formula	symmetry	measured	functional	remark	result
Pt$_2$Si	P6$_3$/mmc	Pt2Si (I4/mmm): formation enthalpy = -190 kJ/mol (298.15 K, calorimetry)	MACE-MPA-0 (machine-learned potential)	doubtful: it relaxed to a cell whose proportions differ from the given one's by over 8%	energy of formation -0.44 eV/atom
CdZnS$_2$	P3m1	-	B3PW91	-	theoretical smallest direct gap 2.682 eV